DFT results

PBEsol predicts that Cs$_2$AgSbCl$_6$ double perovskite (+5.4% shear strain between [110] and [001]) has an electron band mass of 0.35 m₀.
PBE0@PBE predicts that ordered Cd$_{0.25}$Zn$_{0.75}$O (P$\bar{4}$m2, tetragonal) has a calculated lowest direct band-gap energy E$_{dir}$ of 2.541 eV. Experiment gives Cd0.25Zn0.75O (alloy, P63mc) a band gap of 2.46 eV (film, near-band-edge luminescence).
PW91 predicts that B1 ZnO has a volume per atom of 10.1 Å³/atom. In the lab, ZnO (P63mc) shows a volume of 11.80 Å³/atom (diffraction).
PBE gives KLi$_2$AuO$_2$ (I4mm, tetragonal) (+1% uniaxial strain along [110]) a total energy per atom referenced to zero strain of 0.375 meV per atom and a uniaxial tensile stress (negative in compression) of 0.797 GPa.
MACE-MPA-0 (machine-learned potential) predicts that TiCoCu$_2$ (Pmmm, orthorhombic) (+0.75% uniaxial strain along [100]) has a total energy per atom referenced to zero strain of 0.209 meV per atom and a uniaxial tensile stress (negative in compression) of 0.697 GPa.
optB88-vdW predicts that BiFeO$_2$S (Pmm2, orthorhombic) has a total magnetic moment per atom of 0.69 μ_B/atom.
rev-vdW-DF2 gives Mn$_2$P$_2$S$_3$Se$_3$ (R3, rhombohedral) a max. atomic spin moment m$_s$ of 4.141 μB. As measured, MnPS1.5Se1.5 (alloy, layered rhombohedral, MnPSe3 type, R-3) has an ordered moment of 4.37 μB (for Mn, 15 K, neutron magnetic PDF).
rev-vdW-DF2 predicts that LiOH (P4/nmm, tetragonal) (+2% biaxial strain in the (001) plane, other dimensions held) (remark: doubtful: the differences between the cells may be largely numerical noise or rounding) has an electron band mass of 0.68 m₀.